Calculated properties

Within r²SCAN, cubic Be₃Cd₄O₁₂Si₃Te in No. 218 is found to have a heat of formation of -2.40 eV atom⁻¹.
monoclinic BGa₃N₄ in No. 8 was studied in r²SCAN, where its heat of formation equals -0.56 eV atom⁻¹.
MnSi2 in Cmce was studied in r²SCAN, where its heat of formation equals -0.21 eV atom⁻¹.
Within r²SCAN, monoclinic Hg₁₂O₁₈RhZn₅ in No. 8 is found to have a heat of formation of -0.62 eV atom⁻¹.
Within r2SCAN+rVV10, rhombohedral Ba₃OSi in No. 148 is found to have a heat of formation of -1.21 eV atom⁻¹.
Within r²SCAN, hexagonal InNdNi in No. 189 is found to have a heat of formation of -0.50 eV atom⁻¹.
Within r²SCAN, CeCuZn7Co15S32 in R3m is found to have a heat of formation of -0.69 eV atom⁻¹.
orthorhombic Al₃La in No. 63 was studied in r²SCAN, where its heat of formation equals -0.47 eV atom⁻¹. Experimentally, Al3La (P63/mmc) has a formation enthalpy of -176 kJ/mol (powder, direct calorimetry).
triclinic AgO₈P₃ in No. 2 was studied in r2SCAN+rVV10, where its heat of formation equals -1.97 eV atom⁻¹.
orthorhombic In₆Ir₃Te in No. 42 was studied in r²SCAN, where its heat of formation equals -0.30 eV atom⁻¹.
Within r²SCAN, alpha-Ge₃N₄ is found to have a heat of formation of -0.14 eV atom⁻¹. Measurements on Ge3N4 (phase not stated) find a formation enthalpy of -15.1 kcal/mol (298 K).
Zr3Sb in Cmcm was studied in r²SCAN, where its heat of formation equals -0.52 eV atom⁻¹.
Within r²SCAN, monoclinic CaCeNb₂O₈ in No. 5 is found to have a heat of formation of -3.26 eV atom⁻¹.
Within HSE06+D3, monoclinic AlCd₂LiMg₂Te₆ in No. 5 is found to have a heat of formation of -0.74 eV atom⁻¹.
Within r²SCAN, monoclinic AlO₃Rb₃ in No. 14 is found to have a heat of formation of -2.09 eV atom⁻¹.
Within r²SCAN, monoclinic C₂VW₃ in No. 7 is found to have a heat of formation of -0.19 eV atom⁻¹.
Within r²SCAN, orthorhombic Rh₆VZn₅ in No. 65 is found to have a heat of formation of -0.51 eV atom⁻¹.
Within r2SCAN+rVV10, NbPo2 in C2/m is found to have a heat of formation of -0.26 eV atom⁻¹.
Within HSE06, orthorhombic CdKTe₃Y in No. 63 is found to have a heat of formation of -1.25 eV atom⁻¹.
Within r²SCAN, monoclinic Co₁₃GeN₃Zn₂ in No. 12 is found to have a heat of formation of 0.04 eV atom⁻¹.
Within r²SCAN, tetragonal B₂Nb₂Os in No. 128 is found to have a heat of formation of -0.67 eV atom⁻¹.
Within GGA-PBEsol, orthorhombic AgAlBiCaY₄ in No. 69 is found to have a heat of formation of -0.47 eV atom⁻¹.
Within r2SCAN+rVV10, monoclinic Mo₃O₁₂V₂ in No. 14 is found to have a heat of formation of -2.28 eV atom⁻¹.
W2Tc2O13 in P-1 was studied in r2SCAN+rVV10, where its heat of formation equals -1.75 eV atom⁻¹.
trigonal InKNa₂O₈P₂ in No. 147 was studied in r2SCAN+rVV10, where its heat of formation equals -2.42 eV atom⁻¹.
Within r²SCAN, orthorhombic CoGe₂Sr in No. 63 is found to have a heat of formation of -0.38 eV atom⁻¹.
Sc2Hf4Pd16Si7 in P4/mmm was studied in LDA, where its heat of formation equals -0.90 eV atom⁻¹.
Within HSEsol, monoclinic Al₁₆CrPb₇S₁₆Se₁₆ in No. 3 is found to have a heat of formation of -0.99 eV atom⁻¹.
Within optB86b-vdW, 3R-MoTe₂ in No. 160 is found to have a heat of formation of -0.25 eV atom⁻¹. Experiment gives MoTe2 (P21/m) a formation enthalpy of -84 kJ/mol (powder, 298.15 K, quoted from O'Hare and Hope).
hexagonal CoCrO₄ in No. 177 was studied in r2SCAN+U+rVV10, where its heat of formation equals -1.42 eV atom⁻¹.
Within r2SCAN+U, monoclinic B₂BeO₄ in No. 9 is found to have a heat of formation of -2.77 eV atom⁻¹.
Within r2SCAN+rVV10, PdIn2I8 in C2/m is found to have a heat of formation of -0.47 eV atom⁻¹.